According to r2SCAN+rVV10, HgAg2SiSe3S (space group Cm) has a heat of formation of -0.32 eV per atom.
According to DFT-r2SCAN, VNb4S8 (space group P63/mmc) has a vibrational Helmholtz energy A_vib at 50 K of 50 meV/atom, a vibrational Helmholtz energy A_vib at 100 K of 48 meV/atom, a vibrational Helmholtz energy A_vib at 200 K of 38 meV/atom, a vibrational Helmholtz energy A_vib at 298 K of 20 meV/atom, a vibrational Helmholtz energy A_vib at 600 K of -78 meV/atom and a vibrational Helmholtz energy A_vib at 1000 K of -265 meV/atom.
According to DFT-r2SCAN, RuZrCaO6 (space group P-31c) has an average on-site force constant of Ca of 95 N/m, an average on-site force constant of Zr of 225 N/m, an average on-site force constant of Ru of 581 N/m and an average on-site force constant of O of 182 N/m.
According to r2SCAN+U and HSE06, FeTiP2O8 (space group P21/m) has a total (electronic + ionic) dielectric constant of 9.5.
At the HSE06 with spin–orbit coupling level, conduction electrons in Pt3Cs2Se4 (space group Fmmm) shows a (S²σ/τ)_max at room temperature of 22 ×10¹⁰ W/(m K² s), a (S²σ/τ)_max at T = 600 K of 39 ×10¹⁰ W/(m K² s) and a (S²σ/τ)_max at T = 900 K of 44 ×10¹⁰ W/(m K² s).
According to DFT-r2SCAN, Ga2ZnSiAs4 (space group I-42m) (at T = 600 K) has a third-order anharmonic force in classically sampled thermal configurations as a percent of the harmonic force of 23, a 4ph percentage of the scattering rate of heat-carrying modes of 17 and an off-diagonal contribution to lattice thermal conductivity in percent of 2.
At the DFT-r2SCAN level, ZnAsF7 (space group Imma) shows a root-mean-square displacement of Zn along one axis at 298 K of 0.121 Å, a root-mean-square displacement of As along one axis at 298 K of 0.128 Å and a root-mean-square displacement of F along one axis at 298 K of 0.166 Å.
According to DFT-r2SCAN, Cs2Mo3O9(TeO3) (space group P63) has a high-frequency dielectric constant of 4.12, an ionic dielectric constant of 9.06, a real part of the refractive index of 2.03, an optical birefringence of 0.130, a reflectivity below the band gap of 0.116 and an electronic polarizability of 35.8 Å³ per formula unit. Experimentally, Cs2Mo3O9(TeO3) (P63) has a size of the birefringence of 0.184 (for light of 546.1 nm).
According to HSE06 with spin–orbit coupling, holes in the valence band of Pd4ZrHf2Sb4 (space group I-42m) has a Seebeck coefficient α for a doping density of 1e+18/cm³ at 600 K of 667 uV/K, a Seebeck coefficient α for a doping density of 1e+19/cm³ at 600 K of 470 uV/K, a Seebeck coefficient α for a doping density of 1e+20/cm³ at 600 K of 279 uV/K and a Seebeck coefficient α for a doping density of 1e+21/cm³ at 600 K of 111 uV/K.
According to r2SCAN+U, MnTiTeO6 (space group P-31c) (at 600 K) has a third-order anharmonic force in classically sampled thermal configurations as a percent of the harmonic force of 19, a 4ph percentage of the scattering rate of heat-carrying modes of 11 and an off-diagonal contribution to lattice thermal conductivity in percent of 18.
At the r2SCAN+U level, double perovskite CoSr2TeO6 shows a Te rms displacement from equilibrium along a, ⟨u_a²⟩^(1/2), at 298 K of 0.055 Å, a r.m.s. amplitude of vibration of tellurium parallel to the b axis at 298 K of 0.055 Å, a √⟨u_c²⟩ of Te at 298 K of 0.056 Å, an O rms displacement from equilibrium along a, ⟨u_a²⟩^(1/2), at 298 K of 0.091 Å, a r.m.s. amplitude of vibration of oxygen parallel to the b axis at 298 K of 0.097 Å and a √⟨u_c²⟩ of O at 298 K of 0.093 Å.
According to DFT-r2SCAN, Cu2Mg7O9 (space group P-1) has an atomic volume of 9.4 Å^3/atom.
According to r2SCAN with spin–orbit coupling, conduction electrons in C12H8O14Sr2 (space group P-1) (remark: The electrons are so heavy that they may hop rather than move in bands, which the calculation assumes) has a Seebeck coefficient α for a doping density of 1e+18/cm³ at room temperature of -717 uV/K, a Seebeck coefficient α for a doping density of 1e+19/cm³ at room temperature of -518 uV/K, a Seebeck coefficient α for a doping density of 1e+20/cm³ at room temperature of -319 uV/K and a Seebeck coefficient α for a doping density of 1e+21/cm³ at room temperature of -111 uV/K.
According to r2SCAN+U, NiTb2BaO5 (space group Immm) (remark: 4f levels left out) has an energy above hull (E_hull) of 3 meV/atom, a D_calc of 7.93 g/cm3 and a μ_net without 4f moments of 0.00 μB per formula unit.
According to DFT-r2SCAN, B1 NaCl has an energy above hull (E_hull) of 0.0 meV/atom, an E_coh of 3.28 eV per atom and a D_calc of 2.20 g/cm3. Measurements on it find a cohesive energy of 153 kcal/mol and a density of 2.165 g/cm³ (halite, 298 K).
At the DFT-r2SCAN level, Ca4O3F2 (space group C2/m) shows a highest LO frequency of the IR-active modes of 566 1/cm.
At the r2SCAN+rVV10 level, MgPSe2S (space group C2/m) shows a heat capacity per unit mass at constant volume and 298 K of 0.448 J/(g K).
According to HSE06 with spin–orbit coupling, conduction electrons in PtBaF (space group R-3m) has a (S²σ/τ)_max at room temperature of 2.5 ×10¹⁰ W/(m K² s), a (S²σ/τ)_max at T = 600 K of 11 ×10¹⁰ W/(m K² s) and a (S²σ/τ)_max at T = 900 K of 25 ×10¹⁰ W/(m K² s).
At the r2SCAN+U level, MnZnMg6O8 (space group P4/mmm) (at T = 600 K) shows a lattice thermal conductivity κL of 9.7 W m⁻¹ K⁻¹, a lattice thermal conductivity without isotope scattering of 9.8 W m⁻¹ K⁻¹, a phonon thermal conductivity for a grain size of 100 nm of 5.7 W m⁻¹ K⁻¹, a lattice thermal diffusivity αL of 2.4 mm²/s, a volumetric specific heat at constant volume of 4.02 MJ/(m³ K) and a heat-capacity-weighted mean anharmonic linewidth relative to frequency (%) of 3.7.
At the PBEsol with spin–orbit coupling level, Ti3HfN4 (space group Cmmm) shows a Drude plasma frequency in the a direction of 7.0 eV, a b-axis plasma energy of 7.2 eV and a c-axis plasma frequency of 7.2 eV.
According to DFT-r2SCAN, Ta2MgO6 (space group P321) has a highest LO frequency of the IR-active modes of 854 1/cm.
At the r2SCAN+rVV10 level, MnGe2Se4 (space group R-3m) shows a mean phonon frequency ⟨ω⟩ for Mn atoms of 180 1/cm, a mean phonon frequency ⟨ω⟩ for Ge atoms of 135 1/cm and a mean phonon frequency ⟨ω⟩ for Se atoms of 131 1/cm.
According to DFT-r2SCAN, hexagonal K2SiF6 (space group P63mc) has a heat capacity per unit mass at constant volume and 298 K of 0.807 J/(g K).
According to HSE06 with spin–orbit coupling, conduction electrons in ZnCa3O4 (space group P4/mmm) has a Seebeck coefficient α for a doping density of 1e+18/cm³ at room temperature of -375 uV/K, a Seebeck coefficient α for a doping density of 1e+19/cm³ at room temperature of -188 uV/K and a Seebeck coefficient α for a doping density of 1e+20/cm³ at room temperature of -56 uV/K.
At the DFT-r2SCAN level, UNa4O5 (space group I4/m) shows a root-mean-square displacement of Na along one axis at 0 K of 0.063 Å, a root-mean-square displacement of U along one axis at 0 K of 0.027 Å and a root-mean-square displacement of O along one axis at 0 K of 0.059 Å.
At the r2SCAN with spin–orbit coupling level, conduction electrons in AuYBa2O6 (space group Fm-3m) shows a (S²σ/τ)_max at room temperature of 36 ×10¹⁰ W/(m K² s), a (S²σ/τ)_max at T = 600 K of 78 ×10¹⁰ W/(m K² s) and a (S²σ/τ)_max at T = 900 K of 110 ×10¹⁰ W/(m K² s).
At the DFT-HSE06 level, Cd4TeSe3 (space group P-43m) shows a high-frequency dielectric constant of 6.39, a real part of the refractive index of 2.53, an optical birefringence of 0.000, a reflectivity below the band gap of 0.187 and an electronic polarizability of 36.6 Å³ per formula unit.
According to r2SCAN with spin–orbit coupling, Sb4Se3S3 (space group Pmc21) (remark: The undoped crystal's own electrons and holes change the coefficient by 10 μV/K or more up to 10¹⁸ per cm³ at 900 K, and the second set's often at heavier doping and lower temperature too. Those values hang on the gap, and on giving electrons and holes the same relaxation time. r2SCAN usually makes a gap too narrow. HSE06 gives these bands a gap of 1.40 eV) has an undoped Seebeck coefficient at 600 K of -536 uV/K and an undoped Seebeck coefficient at 900 K of -376 uV/K.
According to r2SCAN+rVV10, AlSiAsSe (space group P3m1) (remark: without LO-TO splitting) has a highest phonon wavenumber at q = 0 (without LO–TO splitting) of 500 1/cm.
According to DFT-r2SCAN, Al2La4O9 (space group P21/c) has a La rms displacement from equilibrium along a, ⟨u_a²⟩^(1/2), at 298 K of 0.068 Å, a r.m.s. amplitude of vibration of lanthanum parallel to the b axis at 298 K of 0.070 Å, a √⟨u_c²⟩ of La at 298 K of 0.075 Å, an Al rms displacement from equilibrium along a, ⟨u_a²⟩^(1/2), at 298 K of 0.068 Å, a r.m.s. amplitude of vibration of aluminum parallel to the b axis at 298 K of 0.067 Å and a √⟨u_c²⟩ of Al at 298 K of 0.068 Å.
According to r2SCAN+U, Mn2Sr3O6 (space group I4/mmm) has a mean phonon frequency ⟨ω⟩ for Sr atoms of 145 1/cm, a mean phonon frequency ⟨ω⟩ for Mn atoms of 293 1/cm and a mean phonon frequency ⟨ω⟩ for O atoms of 375 1/cm.
According to DFT-r2SCAN, SnCuF6 (space group C2/c) has a root-mean-square displacement of Cu along one axis at 298 K of 0.097 Å, a root-mean-square displacement of Sn along one axis at 298 K of 0.086 Å and a root-mean-square displacement of F along one axis at 298 K of 0.120 Å.